* Ge4 Li3 Mo1 Nb3 Ru4 [R3m, rhombohedral], temperature: 300: r2SCAN meta-GGA lattice thermal conductivity along c at 300 K by the Boltzmann equation in r2SCAN 15.25 W/(m K), rise in the lattice thermal conductivity in r2SCAN at 300 K with one isotope of each element 10.0 %
* B2 Mo1 S4 [R-3m, rhombohedral]: r2SCAN+rVV10 volume 15.6 Å³/atom
* N2 Ti1 Zr1 [I4_1/amd, tetragonal], (001) slab: r2SCAN meta-GGA work function 2.33 eV
* F2 Ni4 O8 P1 V1 [P2_1/c, monoclinic]: r2SCAN+U (remark: the magnetic order is undecided) largest atomic moment 1.72 μB, magnetisation 0.00 T, lead of parallel spins over the best other order -6 meV per magnetic atom
* C5 Ge1 Si4 [Imm2, orthorhombic]: DD-RSH-CAM with spin-orbit coupling calculated band gap 2.37 eV
* Ca2GeS4 [Pnma]: G₀W₀@r2SCAN, with spin-orbit coupling where it matters, at 300 K density-of-states mass of the holes by G0W0 1.99 mₑ
* Cu1 Pd2 Sn4 [R-3m, rhombohedral]: r2SCAN meta-GGA bulk modulus 93 GPa
* Ba1 N3 Y1 Zr1 [C2/c, monoclinic]: HSEsol formation energy -1.60 eV/atom
* Ru1 Si1 V2 [Ama2, orthorhombic]: isotropic Eliashberg theory in PBEsol superconducting temperature by isotropic Eliashberg theory 0.3 K
* MgGa2SiAs4 [I-4], wavelength: 670, thickness: 2500, diameter: 30, bias: 5, gap: HSE06, bands: semilocal: a photodiode's simulation (drift-diffusion, with HSE06's gap and AMSET on r2SCAN's bands) photodiode bandwidth 22.12 GHz, quantum efficiency at 670 nm 100 %, bandwidth-efficiency product 22.11 GHz, saturation current density 2026.0 A/cm²
* Ga6 S4 Se5 [Pmmn, orthorhombic]: HSE06+D3 calculated band gap 1.83 eV
* Be1 Ge4 Ni7 [Pm, monoclinic]: r2SCAN meta-GGA volume 11.4 Å³/atom
* GeSbPSe [R3m]: r2SCAN+rVV10 net magnetic moment 0.00 μB/atom
* La2 Ni2 O12 Pb1 Ru2 Sr1 [P1, triclinic]: r2SCAN meta-GGA largest atomic moment 1.62 μB, magnetisation 0.00 T, lead of parallel spins over the best other order -21 meV per magnetic atom
* La3CdRh4O14 [C2], (20-1) surface: r2SCAN meta-GGA surface energy 1.15 J/m2
* In4ON3 [P-43m]: r2SCAN+rVV10 formation energy -0.40 eV/atom
* Sb4 Se3 [R-3m, rhombohedral]: rev-vdW-DF2 formation energy -0.18 eV/atom
* Mo2 O11 P2 [Cc, monoclinic]: r2SCAN+U formation energy -2.12 eV/atom
* B2 Ba2 Hg1 O6 [C2/c, monoclinic]: r2SCAN meta-GGA bulk modulus 27 GPa
* Ni7 O10 [P2/m, monoclinic]: r2SCAN+U shear modulus 76 GPa, Young's modulus 188 GPa
* C1 F7 N1 O1 [P1, triclinic]: r2SCAN+rVV10 formation energy -1.32 eV/atom
* Pb4 S7 [C2, monoclinic]: optB86b-vdW density 6.17 g/cm³, energy above competing phases 31 meV/atom
* Ag4 Sc1 [I4/m, tetragonal]: r2SCAN, at 300 K with vibrations volume at 300 K with vibrations by r2SCAN 18.03 Å³ per atom; vs experiment: volume = 17.58 Å³/atom (diffraction)
* TlBiTi2O6 [R3m]: DD-r2SCANH with spin-orbit coupling excess of the least direct gap over the band gap by DD-r2SCANH 0.02 eV
* In2S3 [I41/amd], temperature: 900, bands: hse06, carriers: holes, doping: 19: phonons at Γ and the response to a field (r2SCAN) static permittivity, as AMSET was given it 12.6, polar phonon's effective energy 36 meV
* Cu6 Te8 Ti1 W1 [F-43m, cubic]: r2SCAN meta-GGA volume 26.1 Å³/atom
* (NH4)2SiF6 [I4/m]: rev-vdW-DF2 volume 8.4 Å³/atom; vs experiment: (NH4)2SiF6 (P63mc): volume = 8.50 Å³/atom (290 K, diffraction)
* Ni5 O8 [C2/m, monoclinic]: r2SCAN+U calculated band gap 0.18 eV
* Ir2 Ni2 Rh1 [Cmcm, orthorhombic], (021) slab: r2SCAN meta-GGA surface energy 2.38 J/m2
* BaCd2As2 [I4/mmm]: HSEsol calculated least direct gap 0.54 eV, calculated band gap with spin-orbit coupling 0.25 eV, density 6.64 g/cm³, energy above competing phases 62 meV/atom; vs experiment: BaCd2As2 (CaAl2Si2-type trigonal, P-3m1): band gap = 0.4 eV (ceramic, four-probe electrical resistivity versus temperature); BaCd2As2 (P-3m1): band gap = 0.73 eV (powder, photoluminescence)
* HfPd2Ag3 [P4/nmm]: phonons alone in r2SCAN, at 300 K mean free path of electrons at 300 K in r2SCAN 13.4 nm
* titanium(IV) oxide [Pmmn, orthorhombic], carriers: both: PBEsol, with HSE06's band energies hole mobility from full matrix elements, along the best axis 39 cm²/(V s), weighted hole mobility, the mobility times the density-of-states mass to the power 3/2 120 cm²/(V s), momentum relaxation time of holes 17 fs, size of the Seebeck coefficient with 10¹⁸ holes per cm³, by that model 560 μV/K, acoustic phonons' share of the holes' resistance, to the nearest 5% 5 %, holes' density-of-states mass on HSE06's bands 2.66 mₑ